With DFT (PBEsol), we obtain for TaTi3C2Si2 (Pmm2) (at 9 GPa) a V/N of 12.9 Å³/atom.
With DFT (LDA), we obtain for HgTl4P4Te (R3m, No. 160) a V/N of 28.1 Å³/atom.
With DFT (PBEsol), we obtain for RuNi2Ga (P4/mmm) a V/N of 11.9 Å³/atom.
Calculations on TiAg3 (I4/mmm, No. 139) with DFT (r2SCAN) yield a V/N of 17.0 Å³/atom.
Calculations on ZnSe (R3m, No. 160) (+0.5% (0001) biaxial strain) with DFT (r2SCAN) yield a V/N of 22.9 Å³/atom. As measured, unstrained ZnSe (F-43m) has a volume of 22.55 Å³/atom (diffraction).
Calculations on DyCuPb (P42/mmc, No. 131) with DFT (r2SCAN) yield a V/N of 25.5 Å³/atom.
With DFT (PBEsol), we obtain for Ag2AlSbSe4 (Cmme) a V/N of 21.3 Å³/atom.
Calculations on BaSrCdLaTe4 (P2/m) with SevenNet-0 (machine-learned potential) yield a V/N of 36.7 Å³/atom.
With DFT (r2SCAN), we obtain for Mg2SnS2Te (P3m1, No. 156) a V/N of 22.7 Å³/atom.
Calculations on Li2CdSiS2Se2 (Fmm2, No. 42) with DFT (r2SCAN) yield a V/N of 22.1 Å³/atom.
Calculations on InAl3STe5 (Cm, No. 8) with rVV10 yield a V/N of 31.1 Å³/atom.
With PET-OMat-S (machine-learned potential), we obtain for Ti3C (Pnma, No. 62) a V/N of 13.3 Å³/atom.